Simulation summary

crystal & symmetry & case & functional & remark & result & observed \\
\hline
corundum vanadium trioxide & R$\bar{3}$c & - & LAK & not the ground state & magnetization M 0.00 μ_B/atom & - \\
FePt$_{2}$Ni$_{9}$ & P4/mmm & - & PBEsol & - & magnetization M 0.80 μ_B/atom & - \\
InGa$_{5}$P$_{3}$As$_{3}$ & Pm & [001] axis strained by +3%, remaining dimensions unchanged & PBE0@PBE & - & calculated lowest direct bandgap 1.814 eV & - \\
CaCuOS & Pmmm & 3 GPa & PBE & - & calculated energy band gap 0.00 eV & - \\
Y$_{2}$TiO$_{5}$ & Cmcm & - & PBEsol & doubtful: it includes the strain energy of another functional's geometry & enthalpy of formation -3.45 eV/atom & - \\
VMo2TaC4 & R3m & -3% biaxial strain in the (10-10) plane & PBE & - & volume per atom 9.9 Å^3/atom & - \\
LaOBiS2 & P4/nmm & - & MACE-MPA-0+D3(BJ) (machine-learned potential) & - & enthalpy of formation -1.95 eV/atom & - \\
hcp zinc metal & P6$_{3}$/mmc & 4 GPa & vdW-DF-cx & - & volume per atom 13.3 Å^3/atom & Zn (P63/mmc) at ambient pressure: volume = 15.21 Å³/atom (diffraction) \\
α-gallium mononitride & - & -2.4% [1$\bar{1}$00] uniaxial strain & Stillinger-Weber (force field) & - & energy relative to the unstrained structure 5.816 meV per atom; applied uniaxial stress (σ > 0 for tension) -6.694 GPa & - \\
LiNaO & P4/nmm & (001) plane strained biaxially by -0.8% & PBE+D3(BJ) & - & energy relative to the unstrained structure 0.524 meV per atom; average in-plane stress (σ$_{xx}$ + σ$_{yy}$)/2 (tensile > 0) -1.075 GPa & - \\
luzonite Ga$_{3}$AlAs$_{4}$ & - & (001) plane strained biaxially by -1.2% & PET-OMAD-S (machine-learned potential) & - & energy relative to the unstrained structure 2.027 meV per atom; average in-plane stress (σ$_{xx}$ + σ$_{yy}$)/2 (tensile > 0) -1.212 GPa & - \\
alpha-calcium dihydride & - & - & HSE06@PBE & - & calculated energy band gap 4.19 eV & - \\